Computed values

B2 C2 Lu1 [I4/mcm] | HSE06 | average volume per atom: 9.7 Å3/atom; vs measured: B2 C2 Lu1 (P4/mbm): volume = 9.76 Å³/atom (diffraction)